DFT results

Task: estimate the PET-OMat-S (machine-learned potential) result for trigonal Cr1 N2 Ta1 [P3m1, no. 156].
Answer: elastic stiffness c44 31.69 GPa, Poisson's ratio (Hill) 0.400, polycrystalline longitudinal sound velocity 5.367 km/s, S-wave velocity of the polycrystalline material 2.189 km/s and Debye temperature from elastic constants 322.6 K

Task: estimate the PET-MAD-S 1.6 (machine-learned potential) result for trigonal Cd4 S1 Se2 Te1 [P3m1, no. 156].
Answer: elastic stiffness c44 13.31 GPa, Poisson's ratio (Hill) 0.352, polycrystalline longitudinal sound velocity 3.527 km/s, S-wave velocity of the polycrystalline material 1.685 km/s and Debye temperature from elastic constants 182.8 K

Task: estimate the SevenNet-l3i5+D3(BJ) (machine-learned potential) result for rhombohedral Cd3 Hg4 S4 Se3 [R3m, no. 160].
Answer: elastic stiffness c44 10.30 GPa

Task: estimate the MACE-MPA-0 (machine-learned potential) result for rhombohedral B4 In1 N5 [R3m, no. 160] (remark: doubtful: it relaxed to a cell whose proportions differ from the given one's by over 8%).
Answer: elastic stiffness c44 114.8 GPa, Poisson's ratio (Hill) 0.267, polycrystalline longitudinal sound velocity 9.663 km/s, S-wave velocity of the polycrystalline material 5.451 km/s and Debye temperature from elastic constants 916.9 K

Task: estimate the PET-MAD-S 1.6 (machine-learned potential) result for trigonal Al1 Ga1 P1 Sb1 [P3m1, no. 156].
Answer: elastic stiffness c44 29.18 GPa

Q: What does GGA-PBE give for rhombohedral Cd3 Hg2 Te5 [R3m, no. 160]?
A: The elastic stiffness c44 is 10.95 GPa, the Poisson's ratio (Hill) is 0.338, the polycrystalline longitudinal sound velocity is 2.868 km/s, the S-wave velocity of the polycrystalline material is 1.420 km/s and the Debye temperature from elastic constants is 143.0 K.

Task: estimate the PET-OMAD-S (machine-learned potential) result for hexagonal Hf1 N3 Ti1 Zr1 [P6̄m2, no. 187].
Answer: elastic stiffness c44 120.1 GPa, Poisson's ratio (Hill) 0.254, polycrystalline longitudinal sound velocity 6.857 km/s, S-wave velocity of the polycrystalline material 3.937 km/s and Debye temperature from elastic constants 588.8 K

Q: What does GGA-PBE give for InCuSc2O4 [P-6m2]?
A: The elastic stiffness c44 is 28.11 GPa, the Poisson's ratio (Hill) is 0.308, the polycrystalline longitudinal sound velocity is 6.214 km/s, the S-wave velocity of the polycrystalline material is 3.276 km/s and the Debye temperature from elastic constants is 453.8 K.

Q: What does EAM (force field) give for rhombohedral Ag1 Cu2 Pt1 [R3m, no. 160]?
A: The elastic stiffness c44 is 32.51 GPa, the Poisson's ratio (Hill) is 0.370, the polycrystalline longitudinal sound velocity is 3.891 km/s, the S-wave velocity of the polycrystalline material is 1.766 km/s and the Debye temperature from elastic constants is 246.8 K.

Q: What does rVV10 give for cubic Cu [Fm3̄m, no. 225]?
A: The elastic stiffness c44 is 74.89 GPa.
Experiment gives Cu (Fm-3m) a C44 of 75.3 GPa (fcc).

Task: estimate the PET-MAD-S 1.6 (machine-learned potential) result for tetragonal Cu1 In2 P1 S2 [I4̄m2, no. 119].
Answer: elastic stiffness c44 37.14 GPa, Poisson's ratio (Hill) 0.326, polycrystalline longitudinal sound velocity 4.682 km/s, S-wave velocity of the polycrystalline material 2.382 km/s and Debye temperature from elastic constants 280.9 K

Q: What does PET-OMat-S (machine-learned potential) give for tetragonal C3 Si1 [P4̄m2, no. 115]?
A: The elastic stiffness c44 is 275.7 GPa, the Poisson's ratio (Hill) is 0.145, the Vickers hardness predicted by an empirical model is 36.98 GPa, the polycrystalline longitudinal sound velocity is 13.40 km/s, the S-wave velocity of the polycrystalline material is 8.633 km/s and the Debye temperature from elastic constants is 1405 K.

Task: estimate the PET-OMat-S (machine-learned potential) result for hexagonal As3 Ga3 Mg1 Mn6 [P6̄m2, no. 187].
Answer: elastic stiffness c44 55.47 GPa, Poisson's ratio (Hill) 0.249, polycrystalline longitudinal sound velocity 5.563 km/s, S-wave velocity of the polycrystalline material 3.218 km/s and Debye temperature from elastic constants 437.7 K

Task: estimate the optB86b-vdW result for tetragonal Cd1 Pb2 Sn3 Te6 [P4/mmm, no. 123] (remark: doubtful).
Answer: elastic stiffness c44 13.18 GPa, Poisson's ratio (Hill) 0.266, polycrystalline longitudinal sound velocity 3.305 km/s, S-wave velocity of the polycrystalline material 1.866 km/s and Debye temperature from elastic constants 194.2 K

Task: estimate the PET-OMat-S (machine-learned potential) result for hexagonal Co1 Ni2 Pd1 [P6̄m2, no. 187].
Answer: elastic stiffness c44 53.38 GPa, Poisson's ratio (Hill) 0.330, polycrystalline longitudinal sound velocity 5.423 km/s, S-wave velocity of the polycrystalline material 2.730 km/s and Debye temperature from elastic constants 396.9 K

Task: estimate the GFN1-xTB (tight binding) result for CuAu-ordered InGaP₂.
Answer: elastic stiffness c44 42.30 GPa, Poisson's ratio (Hill) 0.302, Vickers hardness predicted by an empirical model 4.981 GPa, polycrystalline longitudinal sound velocity 5.227 km/s, S-wave velocity of the polycrystalline material 2.785 km/s and Debye temperature from elastic constants 320.9 K

Task: estimate the PET-OMat-S+D3(BJ) (machine-learned potential) result for trigonal C2 Si1 Ti1 [P3m1, no. 156].
Answer: elastic stiffness c44 22.66 GPa and Poisson's ratio (Hill) 0.349

Q: What does GGA-PBEsol give for B2 YCu?
A: The elastic stiffness c44 is 39.88 GPa, the Poisson's ratio (Hill) is 0.286, the polycrystalline longitudinal sound velocity is 4.523 km/s, the S-wave velocity of the polycrystalline material is 2.477 km/s and the Debye temperature from elastic constants is 302.1 K.
Measurements on it find a C44 of 32.3 GPa (300 K, experiment quoted from Morris et al. 2004) and a Poisson's ratio of 0.3 (from measured elastic constants). Measurements on YCu (Pnma) find a Debye temperature of 260 K (calorimetric, calorimetry 2-80 K).

Task: estimate the DFT-LDA result for cubic Ge1 Sn1 [Fm3̄m, no. 225].
Answer: elastic stiffness c44 8.82 GPa, Poisson's ratio (Hill) 0.358, polycrystalline longitudinal sound velocity 3.771 km/s, S-wave velocity of the polycrystalline material 1.774 km/s and Debye temperature from elastic constants 210.6 K

Q: What does GGA-PBE give for cubic Ag2 Cd1 Mg1 [Fm3̄m, no. 225]?
A: The elastic stiffness c44 is 48.57 GPa and the Poisson's ratio (Hill) is 0.366.

Task: estimate the SevenNet-0 (machine-learned potential) result for rhombohedral Na2 Nb1 O6 Ta1 [R3, no. 146].
Answer: elastic stiffness c44 40.50 GPa

Task: estimate the PET-OMAD-S (machine-learned potential) result for rhombohedral As1 B5 Sb4 [R3m, no. 160].
Answer: elastic stiffness c44 63.72 GPa, Poisson's ratio (Hill) 0.218, Vickers hardness predicted by an empirical model 10.80 GPa, polycrystalline longitudinal sound velocity 5.738 km/s, S-wave velocity of the polycrystalline material 3.445 km/s and Debye temperature from elastic constants 441.5 K

Q: What does DFT-LDA give for diamond cubic Pb?
A: The elastic stiffness c44 is 16.75 GPa, the Poisson's ratio (Hill) is 0.337, the polycrystalline longitudinal sound velocity is 2.384 km/s, the S-wave velocity of the polycrystalline material is 1.183 km/s and the Debye temperature from elastic constants is 118.4 K.
In experiments on Pb (Fm-3m), the Poisson's ratio is 0.44 (polycrystal, 295 K), the longitudinal speed of sound is 2160 m/s (293 K) and the transverse speed of sound is 700 m/s (293 K). In experiments on Pb (fcc, Fm-3m), the Debye temperature is 88 K (298 K).

Q: What does MACE-MPA-0 (machine-learned potential) give for Y2ScAlO6 [R-3]?
A: The elastic stiffness c44 is 58.97 GPa, the Poisson's ratio (Hill) is 0.277, the polycrystalline longitudinal sound velocity is 7.035 km/s, the S-wave velocity of the polycrystalline material is 3.908 km/s and the Debye temperature from elastic constants is 570.9 K.

Task: estimate the PET-OMat-S (machine-learned potential) result for hexagonal Co1 Rh1 [P6̄m2, no. 187].
Answer: elastic stiffness c44 90.15 GPa, Poisson's ratio (Hill) 0.196, polycrystalline longitudinal sound velocity 5.191 km/s, S-wave velocity of the polycrystalline material 3.191 km/s and Debye temperature from elastic constants 449.2 K

Task: estimate the GGA-PBEsol result for Nb [Im-3m].
Answer: elastic stiffness c44 17.77 GPa, melting point 2661 K, Poisson's ratio (Hill) 0.423, polycrystalline longitudinal sound velocity 5.028 km/s, S-wave velocity of the polycrystalline material 1.839 km/s and Debye temperature from elastic constants 239.6 K
When Nb (Im-3m) is measured, the C44 is 28.7 GPa (single crystal, 300 K), the melting point is 2469 °C (bcc), the Poisson's ratio is 0.392, the longitudinal speed of sound is 5.1 km/s (298 K), the transverse speed of sound is 2092 m/s (293 K) and the Debye temperature is 275 K (compiled low-temperature limit).

Task: estimate the PBE+rVV10L result for face-centered cubic Ag.
Answer: elastic stiffness c44 47.28 GPa, Poisson's ratio (Hill) 0.362, polycrystalline longitudinal sound velocity 3.725 km/s, S-wave velocity of the polycrystalline material 1.731 km/s and Debye temperature from elastic constants 224.1 K
Measurements on it find a C44 of 46.1 GPa (A1, single crystal, 298 K, adiabatic), a Poisson's ratio of 0.38 (bulk), a longitudinal speed of sound of 3.65 km/s (polycrystal, 295 K), a transverse speed of sound of 1660 m/s, or 1.66 km/s and a Debye temperature of 210 K (fcc, at T near the Debye temperature, x-ray diffraction).

Q: What does SevenNet-l3i5 (machine-learned potential) give for hcp Tc?
A: The elastic stiffness c44 is 52.37 GPa, the Poisson's ratio (Hill) is 0.413, the polycrystalline longitudinal sound velocity is 5.716 km/s, the S-wave velocity of the polycrystalline material is 2.203 km/s and the Debye temperature from elastic constants is 304.3 K.
Measurements on Tc (P63/mmc) find a Poisson's ratio of 0.309 (hcp, polycrystal, 298 K), a longitudinal speed of sound of 6220 m/s (hcp, polycrystal, 298 K), a transverse speed of sound of 3270 m/s, or 3.27 km/s (hcp, polycrystal, 298 K) and a Debye temperature of 411 K (A3).

Task: estimate the PET-OMat-S (machine-learned potential) result for hexagonal Hf1 N2 Nb1 [P6̄m2, no. 187].
Answer: elastic stiffness c44 122.0 GPa, Poisson's ratio (Hill) 0.279, polycrystalline longitudinal sound velocity 6.647 km/s, S-wave velocity of the polycrystalline material 3.683 km/s and Debye temperature from elastic constants 545.0 K

Q: What does PET-OMat-S (machine-learned potential) give for rhombohedral Al4 C6 Nb3 [R3̄m, no. 166]?
A: The elastic stiffness c44 is 132.9 GPa.

Task: estimate the r²SCAN result for hexagonal Cl1 Sb1 Sn2 [P6̄m2, no. 187].
Answer: elastic stiffness c44 13.59 GPa, Poisson's ratio (Hill) 0.349, polycrystalline longitudinal sound velocity 3.194 km/s, S-wave velocity of the polycrystalline material 1.539 km/s and Debye temperature from elastic constants 164.7 K

Task: estimate the PET-OMat-S (machine-learned potential) result for Ta2NbC3 [I4/mmm].
Answer: elastic stiffness c44 138.4 GPa, Poisson's ratio (Hill) 0.258, polycrystalline longitudinal sound velocity 6.688 km/s, S-wave velocity of the polycrystalline material 3.819 km/s and Debye temperature from elastic constants 563.1 K